SrZn2Sb2 (#164) / r²SCAN / volumetric mass density 5.64 g/cm³ / formation energy with respect to competing phases -41 meV per atom / E_coh per atom 2.57 eV per atom / total density of states (TDOS) at EF 0.01 per eV per atom
Rb2NaMnF6 (#139) / r²SCAN+U (remark: the magnetic order is undecided) / site magnetic moment (max.) 3.30 μB / μ0M 0.31 T / energetic preference for ferromagnetism over the lowest-lying alternative ordering 0.0 meV per magnetic atom
ordered CdSe0.75S0.25 (#31) / r²SCAN+rVV10 / calculated E_gap 1.20 eV
Mg3Si4O10(O2) (Cc) / r²SCAN+rVV10 / volumetric mass density 2.74 g/cm³ / formation energy with respect to competing phases 118 meV per atom / E_coh per atom 5.93 eV per atom
KRu4O8 (#87), compare: elements / PBEsol / volume V from the PBE functional revised for solids (PBEsol) 11.51 Å^3/atom / E_f (PBEsol) -1.144 eV per atom / maximum atomic moment m_max at the PBEsol level 0.00 μB; vs observed: volume = 11.75 Å³/atom (diffraction)
olivine NaYGeO4 / r²SCAN / rigidity modulus 49 GPa / Young's modulus E 125 GPa
Tb2CI2 (#164) / optB86b-vdW / volumetric mass density 7.19 g/cm³ / formation energy with respect to competing phases 28 meV per atom
PrSmS3 (#148), (11-20) surface plane / r²SCAN+rVV10 / surface formation energy 0.85 J/m²
Sc2SnP (#166), (10-14) surface plane / r²SCAN / workfunction 3.65 eV
Ag5Au5Zn2 (#12), (311) surface plane / r²SCAN / workfunction 4.76 eV
Ca5Ge3F (#140) / r²SCAN / total magnetic moment per atom 0.10 Bohr magnetons per atom
irarsite (IrAsS) (#198), wavelength: 405, thickness: 2000, diameter: 20, bias: 3, gap: HSE06, bands: semilocal / HSE06, with r²SCAN's spin-orbit correction / calculated absorber energy bandgap (Eg) in the photodiode 2.34 eV
iron(III) arsenate (FeAsO4) (#74) / PBEsol+DMFT at 600 K with no U on the anions / threshold energy hν for an absorption coefficient of 5 per μm (insulator, DMFT) 3.7 eV / DMFT absorption coefficient at 633 nm 0.0 per μm / DMFT reflectance at 633 nm 9 % / PM-state gap in the DMFT optical-response calculation 2.7 eV / solar absorptance αs of a 200 nm thick film (DMFT) 2 %
AcPd2Tl (#51) / r²SCAN / bulk modulus K 73 GPa
wurtsalt ZnZrN2 / Boltzmann equation in the hybrid HSE06 / κL,max/κL,min at 300 K (HSE06, BTE) 1.07 / phonon thermal conductivity κph in the direction where it is lowest, from the Boltzmann equation with HSE06 at 300 K 8.87 W/(m K) / HSE06 average phonon linewidth-to-frequency ratio at 300 K 3.0 % / average κL at 300 K (HSE06, BTE) 9.27 W/(m K)
Li3MgGa2 (#194) / r²SCAN / rigidity modulus 25 GPa / Young's modulus E 60 GPa
Ba2YInSe5 (#36) / r²SCAN+rVV10 / bulk modulus K 40 GPa
Sr3Fe2O5 (Immm) / Boltzmann equation in r²SCAN / ratio of coherence conductivity κc to total lattice thermal conductivity κL at 300 K (BTE with the r2SCAN functional) 10.58 % / average frequency-normalised phonon linewidth at 300 K (Boltzmann transport, r2SCAN) 3.38 %
V2AgN (P63/mmc) / r²SCAN / enthalpy of formation -0.59 eV per atom
BaSrDySbO6 (#216) / r²SCAN / enthalpy of formation -2.93 eV per atom
Sc7In3 (#71) / r²SCAN+rVV10 / atomic volume 22.9 Å^3/atom
GaTaBr8 (#63) / r²SCAN / enthalpy of formation -1.03 eV per atom
Hf4CoGa (#124) / r²SCAN / volumetric mass density 12.40 g/cm³ / formation energy with respect to competing phases 51 meV per atom / E_coh per atom 5.82 eV per atom / total density of states (TDOS) at EF 1.20 per eV per atom
YSn2 (Cmcm), (041) surface / r²SCAN / surface formation energy 0.93 J/m²
chalcopyrite In0.5Ga0.5P, gap: HSE06, wavelength: 589, thickness: 500 / r²SCAN with independent particles and HSE06's gap, where absorption reaches 1 per μm / photon energy at which the absorption coefficient reaches 1 μm⁻¹ 2.27 eV
CsPO2N2H4 (#96) / r²SCAN / atomic volume 12.1 Å^3/atom
Ho3Rh3Ga8 (#71) / r²SCAN / volumetric mass density 9.16 g/cm³ / formation energy with respect to competing phases 38 meV per atom / total density of states (TDOS) at EF 0.51 per eV per atom
scheelite-type strontium tungsten oxide / Boltzmann equation in r²SCAN / ratio of coherence conductivity κc to total lattice thermal conductivity κL at 300 K (BTE with the r2SCAN functional) 8.04 % / lattice thermal conductivity anisotropy ratio κ_max/κ_min at 300 K (BTE, r2SCAN) 1.05 / smallest eigenvalue of the κL tensor at 300 K (r2SCAN-BTE) 3.02 W/(m K) / average frequency-normalised phonon linewidth at 300 K (Boltzmann transport, r2SCAN) 2.24 % / κl,avg (300 K, phonon BTE, r2SCAN) 3.12 W/(m K); vs observed: thermal conductivity = 3 W/(m K) (single crystal, 298 K)
TiNb5C5 (#12) / anisotropic Eliashberg theory in PBEsol / Tc (aniso. Eliashberg) 0.9 K
FeVMoO7 (#2) / r²SCAN+U / calculated minimum direct band gap 2.74 eV
Sc2Ti2O7 (#12) / r²SCANh (remark: without LO-TO splitting) / ω_max(Γ) 900 1/cm
CaCu2Sc2O6 (#12) / r²SCAN+U with the gap of HSE06, with independent particles / extinction coefficient κ of the film at a wavelength of 193 nm 0.65 / film RI at 193 nm 2.49